Simulation summary

Calculations on BeS2 [Cccm] (+4.5% biaxial strain in the (001) plane) with SCAN yield a mean electron effective mass of 0.43 electron masses.

With PBE0, we obtain for monoclinic indium triiodide [P2_1/c, #14] a calculated smallest direct gap of 3.638 eV.

Calculations on monoclinic yttrium sesquioxide with MACE-MPA-0+D3(BJ) (machine-learned potential) yield a formation energy of -3.76 eV per atom. Experimentally, Y2O3 (Ia-3) has a formation enthalpy of -1906 kJ/mol (298 K).

With EAM (force field), we obtain for orthorhombic CoPtFe2 [Pmmm, #47] a shear modulus (Hill average) of 40.25 GPa, a Young's modulus (Hill average) of 111.9 GPa, a Poisson's ratio (Hill average) of 0.390, a longitudinal speed of sound in a polycrystal of 4.191 km/s, a transverse speed of sound in a polycrystal of 1.779 km/s and an elastic Debye temperature of 262.0 K.

With DFT-PBEsol, we obtain for a 2D slab of BiSbS3 an electron affinity of 5.22 eV.

With DFT-PBEsol, we obtain for rhombohedral InAlN2 [R3m, #160] a lattice constant a of 3.301 Å, a lattice constant c of 16.39 Å, a density of 5.468 g/cm³, a mean distance to the nearest neighbour of 1.951 Å, a shortest distance from N to its first shell of neighbours of 1.861 Å and a longest distance from N to its first shell of neighbours of 2.174 Å.

Calculations on trigonal InGa2P3 [P3m1, #156] (ε_biax = -2.4% in the (11-20) plane) with HSE06@PBE yield a calculated smallest direct gap of 1.629 eV.

With DFT (LDA), we obtain for Ga6PAs3Sb2 [Cm] a volume of 20.2 Å³ per atom.

Calculations on TaNbMo6 [P4/mmm] with PET-OMat-S (machine-learned potential) (remark: without LO-TO splitting) yield a highest zone-center phonon frequency of 267 cm⁻¹.

Calculations on trigonal InGaAl2Se6 [P-3m1, #164] with SCAN yield a volume of 24.2 Å³ per atom.

With DFT-PBEsol, we obtain for tetragonal LuBiAl2O6 [P4/mmm, #123] (remark: doubtful) a hole mass (harmonic mean over directions) of 1.058 m_e.

With DFT-PBE, we obtain for TaNbN2 [P-62m] (+3% shear strain between [1-100] and [0001]) a density of states within about 0.4 eV of the Fermi level of 0.090 states/eV per atom, an energy relative to the unstrained cell of 6.919 meV/atom and a shear stress of 6.736 GPa.

Calculations on rhombohedral SnSi3O8 [R3m, #160] (at a pressure of 5 GPa) with DFT (LDA) yield a change in volume of -3.637 %.

Calculations on Cs3Sb [Fm-3m] (at 2 GPa) with DFT-PBE yield a calculated smallest direct gap of 1.177 eV. Experiment gives Cs3Sb (alloy, Fd-3m) at ambient pressure a band gap of 1.6 eV (300 K).

Calculations on SiGe [R-3m] with DFT-PBE (remark: without LO-TO splitting) yield a highest zone-center phonon frequency of 457 cm⁻¹. Experimentally, Si0.5Ge0.5 (diamond-type random alloy, Fd-3m) has a highest zone-centre phonon of 490 cm⁻¹ (film, 300 K, Raman scattering).

With DFT-r2SCAN, we obtain for trigonal MnNbAs2 [P-3m1, #164] a calculated band gap of 0.00 eV.